Computed values

Crystal  Symmetry  Case  Theory  Remark  Result  experiment
wurtzite CdSe  P6_3mc  -  DFT (PBEsol)  -  C33 83.78 GPa; C44 13.03 GPa; Poisson's ratio (Hill) 0.369; polycrystalline longitudinal elastic wave velocity vl 3.588 km s⁻¹; transverse sound velocity vt of the polycrystalline aggregate 1.635 km s⁻¹; Debye temperature (elastic) 180.6 K  C33 = 83.6 GPa (hexagonal, single crystal, constant electric field), C44 = 13.2 GPa, Poisson's ratio = 0.37, longitudinal speed of sound = 3.57 km/s (single crystal, low temperature, resonant Brillouin scattering), transverse speed of sound = 1540 m/s (hexagonal, class 6mm, piezoelectrically stiffened shear mode v4D), Debye temperature = 181 K
CoFe intermetallic  Pm-3m  uniaxially strained by +3% along [111]  DFT (PBEsol)  doubtful  average band velocity magnitude at EF 3.355 10⁵ m/s  -
LaTiY2O6  P3m1  -  SevenNet-l3i5 (machine-learned potential)  without LO-TO splitting  ω_max(Γ) 531 cm-1  -
elpasolite YNaRb2F6  -  -  DFT (PBE)  -  volume per atom 18.2 Å3/atom  volume = 17.59 Å³/atom (diffraction)
Sb2Te3  R-3m  -  PBE+D3(BJ)  -  cell parameter a 4.264 Å; unit cell dimension c 29.74 Å; ρ_calc 6.662 g cm⁻³; mean NN distance 3.029 Å  a = 4.269, c = 30.479 Å (powder, 300 K, XRD Rietveld refinement), density = 6.44 g/cm³ (tetradymite)
AuCu3Sn4 intermetallic  P-3m1  shear strain of +3.6% between the [11-20] and [1-100] directions  DFT (PBE)  -  mean NN distance 2.650 Å; min. Au–1NN distance 2.708 Å; maximum distance from Au to its first-shell neighbors 2.868 Å  -
Co3Ta3GeSi2  P-6  -  DFT (PBE)  -  density of states N(E) averaged over approximately EF ± 0.2 eV 0.755 states/eV per atom  -
MgZnHf2O6 (magnesium zinc hafnium oxide)  R3  -  SevenNet-0+D3(BJ) (machine-learned potential)  -  lowest optical phonon frequency at Γ (imaginary shown as negative) 111.9 cm-1  -